First-principles data

the (110) full-Heusler Ni2MnSn surface (8.4 Å film) was studied in DFT (LDA), where its magnetization M equals 1.04 Bohr magnetons per atom.
Within DFT (PBEsol), α-Fe is found to have a magnetization M of 2.21 Bohr magnetons per atom. Experiment gives Fe (Im-3m) a saturation moment per atom of 2.2 μB (bulk).
the (110) Mn2ZnAl surface (P4/mmm) (5.7 Å film) was studied in DFT (LDA), where its magnetization M equals 1.37 Bohr magnetons per atom.
Mn2NiAu (P4/mmm) was studied in DFT (PBEsol), where its magnetization M equals 2.11 Bohr magnetons per atom.
Within DFT (r2SCAN), the (100) surface of YMnAl (P4/nmm) (8.4 Å film) is found to have a magnetization M of 0.97 Bohr magnetons per atom.
the (001) Co surface (Fd-3m) (7.6 Å film) was studied in DFT (PBE), where its magnetization M equals 1.80 Bohr magnetons per atom.
FeCoNi (P3m1) was studied in DFT (LDA), where its magnetization M equals 1.50 Bohr magnetons per atom. In experiments on Fe0.3333Co0.3333Ni0.3333 (alloy, Fm-3m), the saturation moment per atom is 1.7 μB (5 K, SQUID magnetometry).
Within DFT (LDA), the (100) surface of ZrCoH3 (Cmcm) (5.3 Å film) is found to have a magnetization M of 0.06 Bohr magnetons per atom.